First-principles data

## OsTe2 (Pa-3)
BEEF-vdW results
formation energy: -0.01 eV per atom

## Ce2O3 (P-3m1)
GGA-PBEsol results
lattice constant a: 3.789 Å
c: 5.946 Å
experiment: a = 3.891, c = 6.059 Å (hexagonal)

## RbPb2Br5 (I4/mcm)
r2SCAN+rVV10 results
V/N: 31.7 Å3/atom
experiment: volume = 32.05 Å³/atom (diffraction)

## SrAl2O4 (P21)
HSEsol results
V/N: 13.4 Å3/atom
experiment: volume = 13.71 Å³/atom (diffraction)

## BaGa2Ge2O8 (P21/c)
PBE+D3 results
theoretical bandgap energy: 3.35 eV

## orthorhombic LaScO3
GGA-PBE results
lattice constant a: 5.834 Å
lattice parameter b: 8.142 Å
c: 5.696 Å
experiment: a = 5.794, b = 8.095, c = 5.678 Å (295 K, on the paper's own axes)

## gamma-CuCl
vdW-DF2 results
remark: without LO-TO splitting
highest phonon wavenumber at q = 0 (without LO–TO splitting): 99 1/cm
experiment: highest zone-centre phonon = 166 cm⁻¹ (4.2 K, inelastic neutron scattering)

## GaP
GGA-PBEsol results
theoretical direct band gap: 1.78 eV
experiment: smallest direct gap = 2.78 eV (E0 end point of the alloy series)

## Ga4SnSe7 (Pc)
BEEF-vdW results
lattice constant a: 7.782 Å
lattice parameter b: 6.871 Å
c: 13.417 Å
∠(a, c): 106.18 degrees
experiment: a = 7.577, b = 6.666, c = 13.023 Å (293 K, X-ray diffraction, on the paper's own axes)

## K2NiF4-type Sr2TiO4
PBE+D3 results
maximum Gamma-point phonon wavenumber with the LO-TO correction: 718 1/cm

## monoclinic EuPO4
r²SCAN results
cohesion energy: 5.79 eV per atom

## L12 Zr3Al
BLYP results
lattice constant a: 4.433 Å
experiment: a = 4.392 Å (diffraction)

## hexagonal TaB2
AM05 results
V/N: 9.0 Å3/atom
experiment: volume = 8.81 Å³/atom (diffraction)

## C14 HfMn2 (P63/mmc)
rev-vdW-DF2 results
lattice constant a: 4.859 Å
c: 8.082 Å
experiment: a = 4.995, c = 8.213 Å (MgZn2 type, X-ray powder diffraction)

## Pd2HfGa (Fm-3m)
vdW-DF-cx results
lattice constant a: 6.349 Å

## trigonal SbI3, geometry optimized at the r²SCAN+rVV10 level
HSE results
theoretical bandgap energy: 2.61 eV
experiment: band gap = 2.3 eV

## BiSeI (Pnma)
HSE results
theoretical direct band gap: 2.31 eV
experiment: BiSeI (Pnma): smallest direct gap = 1.39 eV (film, room-temperature photoluminescence peak)

## orthorhombic PdS2 (Pbca)
revPBE results
remark: it relaxed far from the starting structure
lattice constant a: 5.517 Å
lattice parameter b: 5.614 Å
c: 13.469 Å
experiment: a = 5.46, b = 5.541, c = 7.531 Å (powder, on the paper's own axes)

## HgCr2S4 (Fd-3m)
revPBE+D3 results
remark: D3 may have made this false
Cr spin magnetic moment ms: 2.69 μB
experiment: ordered moment = 2.71 μB (for Cr, 4.2 K)

## CsSbSe2 (P21/c)
HSE06+D3 results
theoretical direct band gap: 2.30 eV

## α-MnS (Fm-3m)
HSEsol results
formation energy: -1.20 eV per atom
experiment: formation enthalpy = -48.8 kcal/mol, or -1.06 eV/atom (green, I)

## CsGeB3O7 (Pna21)
GGA-PBEsol results
V/N: 13.8 Å3/atom
experiment: volume = 13.69 Å³/atom (293 K, diffraction)

## K2CuGa3Se6 (C2/c)
GGA-PBEsol results
theoretical bandgap energy: 1.21 eV

## K2Sn2S5 (C2/c), geometry optimized at the r²SCAN+rVV10 level
G0W0@HSE06 results
theoretical bandgap energy: 3.02 eV
experiment: band gap = 2.36 eV (monoclinic)